DFT results

crystal	space group	case	method	remark	result	measured
ScBiO₄	#65	+1% biaxial strain in the (010) plane	vdW-DF3-opt1	-	total energy per atom referenced to zero strain 3.137 meV atom⁻¹; half-trace of the in-plane stress tensor (compression negative) 4.010 GPa	-
BN (boron nitride)	#187	-	DFT (LDA)	doubtful: the k-points may have missed a band edge, or a crossing of bands	average electron effective mass 0.85 m_e	-
Rh₆Cu₃AlIn₂	#12	-	PET-OMat-S (machine-learned potential)	without LO-TO splitting	top zone-centre optical mode 338 cm-1	-
C₄H₃OsO₄P	#9	-	rVV10	-	V/N 14.3 Å3/atom	-
Mg₂NiS₄	#74	-	DFT-r2SCAN	-	V/N 18.9 Å3/atom	-
KClF₆	#166	+1.6% biaxial strain in the (11-20) plane, other dimensions held	DFT-HSE06	-	calculated band gap 4.49 eV	-
Ba₂CuFeO₃S	#129	-1.2% biaxial strain in the (100) plane	DFT (LDA)	-	calculated band gap 0.00 eV	-
Ta3VC4	Pm-3m	-	DFT-r2SCAN	-	a 4.410 Å; crystal density 12.43 g/cc; nearest-neighbor distance averaged over all atoms 2.205 Å; shortest center-to-vertex distance in the V coordination polyhedron 2.205 Å; largest V–ligand distance in the first coordination shell 2.205 Å	-
InAlNSb	#11	-	PET-OMat-S (machine-learned potential)	-	bulk elastic modulus 52 GPa	-
MnPt₂PdCo₂	#99	-	SevenNet-l3i5 (machine-learned potential)	-	modulus of rigidity (Hill average) 66.56 GPa; Young's modulus (Voigt–Reuss–Hill average) 181.1 GPa; elastic modulus C11 337.3 GPa; elastic modulus C12 104.2 GPa; elastic modulus C13 198.6 GPa; elastic modulus C33 269.9 GPa	-
Hg₄STe₃	#215	-0.75% biaxial strain in the (001) plane	SevenNet-l3i5+D3(BJ) (machine-learned potential)	-	total energy per atom referenced to zero strain 0.271 meV atom⁻¹; half-trace of the in-plane stress tensor (compression negative) -0.176 GPa	-
ZrTiNi₂Ge₂	#31	on the lattice of HfZrNi2Ge2	DFT-PBEsol	doubtful: the average over energy may be far from the value at the Fermi level itself, and can even change the other way	electronic DOS in a window of about ±0.4 eV centered on the Fermi energy 0.554 states/eV per atom	-
Ni₂PbGa₂	#194	on the lattice of Pt2PbGa2	DFT-HSE06	-	calculated band gap 0.00 eV	-
La₂Ni₂O₅	#55	-	DFT-r2SCAN	doubtful: two programs disagree under PBEsol	electronic DOS in a window of about ±0.4 eV centered on the Fermi energy 0.259 states/eV per atom	-
Ti₂VSn	#131	-	DFT-r2SCAN	-	V/N 17.3 Å3/atom	-
CrCo₂B₄	#71	-	DFT-PBEsol	-	V/N 7.5 Å3/atom	-
Sc₄AsSb₂Bi	#10	-	PET-MAD-S 1.6 (machine-learned potential)	without LO-TO splitting	top zone-centre optical mode 244 cm-1	-
PbAg₂C₂O₆	#147	on the lattice of CaAg2C2O6	DFT (LDA)	doubtful	average electron effective mass 1.30 m_e	-
Sn₂TiSe₅S	#8	-	HSEsol	-	calculated band gap 0.46 eV	-
ZrTi₃Co₂Si₂	#6	-	DFT-r2SCAN	-	calculated band gap 0.00 eV	-
TaCoTe₂	#14	at 1.5 GPa	r²SCAN+D3(BJ)	-	a 8.020 Å; cell length b 6.228 Å; lattice constant c 7.685 Å; crystal density 9.550 g/cc; nearest-neighbor distance averaged over all atoms 2.529 Å; shortest center-to-vertex distance in the Co coordination polyhedron 2.459 Å	TaCoTe2 (P21/c): a = 8.152, b = 6.265, c = 7.795 Å (298 K, powder X-ray diffraction, on the paper's own axes)
BaSr₃O₈	#69	-2% uniaxial strain along [001]	DFT-HSE06	-	a 8.610 Å; cell length b 8.991 Å; lattice constant c 9.803 Å; crystal density 4.623 g/cc; nearest-neighbor distance averaged over all atoms 1.839 Å; shortest center-to-vertex distance in the Sr coordination polyhedron 2.514 Å	-
SrZnF4	I41/a	+1.5% biaxial strain in the (100) plane, other dimensions held	DFT-r2SCAN	-	nearest-neighbor distance averaged over all atoms 2.027 Å; shortest center-to-vertex distance in the Sr coordination polyhedron 2.498 Å; largest Sr–ligand distance in the first coordination shell 2.540 Å	-
V₂CrTi	#123	-	HISS	-	elastic modulus C44 -76.46 GPa	-